With PBEsol, we obtain for La3FeAl2O9 (lanthanum iron aluminum oxide) (space group No. 123) (biaxially strained by +2% in the (110) plane, cell otherwise fixed) a magnetic moment of 0.16 μB/atom.
Calculations on a sheet of InCr2FeO4Cl4 with PBEsol (remark: not the ground state) yield a magnetic moment of 0.88 μB/atom.
Calculations on intermetallic FePt2Ni9 (space group No. 123) (+1% strain applied along the [001] axis) with PBEsol yield a magnetic moment of 0.79 μB/atom.
With optB88-vdW, we obtain for CoNi6Cu (space group P4/mmm) (+1.6% uniaxial strain along [001]) a magnetic moment of 0.62 μB/atom.
With HSE06, we obtain for WVS4 (space group P-6m2) a magnetic moment of 0.17 μB/atom.
Calculations on intermetallic TiMoCo2 (space group No. 225) with WC yield a magnetic moment of 0.89 μB/atom.
With PBE+U, we obtain for Cr2BiCo3O8 (space group R-3m) a magnetic moment of 0.29 μB/atom.
Calculations on inverse spinel Fe3O4 with LDA yield a magnetic moment of 0.57 μB/atom. When it is measured, the saturation moment per atom is 0.6 μB (0 K).
Calculations on intermetallic RhNi2Cu2 (space group No. 139) with PBEsol yield a magnetic moment of 0.29 μB/atom.
Calculations on MnVF5 (space group C2/c) with PBE+U yield a magnetic moment of 1.00 μB/atom.
With WC, we obtain for hcp Er a magnetic moment of 2.24 μB/atom. When Er (P63/mmc) is measured, the saturation moment per atom is 9.1 μB (low-temperature saturation magnetization).
Calculations on an ultrathin sheet of VOCl with r2SCAN yield a magnetic moment of 0.67 μB/atom.
With r2SCAN, we obtain for CsCoAlF6 (cesium cobalt aluminum fluoride) (space group No. 74) a magnetic moment of 0.33 μB/atom.
With PBEsol, we obtain for KFeSe2 (potassium iron selenide) (space group No. 15) (biaxially strained by +2% in the (001) plane, cell otherwise fixed) a magnetic moment of 0.00 μB/atom.
Calculations on BaMnPbSb (barium manganese lead antimonide) (space group No. 44) with PBE yield a magnetic moment of 0.01 μB/atom.
Calculations on RuPtAgAl (space group P-43m) with r2SCAN (remark: doubtful) yield a magnetic moment of 0.21 μB/atom.